DFT results

[r2SCAN] Be2CuBS4 [No. 7]: magnetic moment = 0.00 μB per atom
[an independent-particle absorption spectrum (r²SCAN+rVV10, shifted to HSE06's gap)] Cu3Na3As2 [No. 166]: birefringence at 589 nm = 1.428, refractive index at 589 nm = 4.48, calculated height of the onset of absorption above the band gap = 0.29 eV
[r2SCAN] Zn2SrN2 [No. 164]: density = 6.10 g/cm³, energy above competing phases = -24 meV/atom, cohesive energy = 3.29 eV/atom
[DD-r²SCANH with spin-orbit coupling] Bi2LiSbO6 [No. 14]: excess of the least direct gap over the band gap by DD-r2SCANH = 0.08 eV
[r²SCAN+rVV10] La4Th [I4/m]: density = 7.58 g/cm³, energy above competing phases = 34 meV/atom, cohesive energy = 4.62 eV/atom, states at Fermi level = 1.60 per eV per atom
[r²SCAN+rVV10, averaged at 300 K] AuLiI4 [No. 14]: mean hole mass = 1.87 mₑ
[r2SCAN] HgMg4O5 [No. 156]: density = 5.86 g/cm³, energy above competing phases = 24 meV/atom, cohesive energy = 4.59 eV/atom
[r²SCAN with independent particles and HSE06's gap, where absorption reaches 1 per μm] scandium oxybromide (ScOBr) [No. 59] (remark: by direct transitions alone, 0.33 eV above the indirect gap): photon energy at which absorption reaches 1 per μm = 5.12 eV
[r2SCAN] Lu4Se3S [No. 166]: energy above competing phases = 29 meV/atom, states at Fermi level = 0.34 per eV per atom
[r2SCAN] γ-CuI [F-43m]: electronic permittivity = 5.70, lowest optical vibration at Γ = 130 cm⁻¹, highest vibration at Γ, with the longitudinal shift = 144 cm⁻¹, mean frequency of the polar vibrations = 130 cm⁻¹; vs lab value: electronic permittivity 4.84
[r²SCAN+rVV10] PdK2I2Br4 [No. 12]: volume = 32.6 Å³ per atom
[PBEsol, averaged at 300 K] LiGe2N3 [No. 36]: mean hole mass = 2.24 mₑ
[r2SCAN] Cs2W3O12Te [No. 173]: electronic permittivity = 4.09, lowest optical vibration at Γ = 27 cm⁻¹, highest vibration at Γ, with the longitudinal shift = 971 cm⁻¹, mean frequency of the polar vibrations = 107 cm⁻¹
[r²SCAN, of the electrons alone] CuGaBr4 [P-42c]: refractive index = 1.928, birefringence = 0.080
[r2SCAN] ScAlP2O8 [No. 119]: formation energy = -2.85 eV per atom
[r2SCAN] TlNa2As [No. 225]: formation energy = -0.35 eV per atom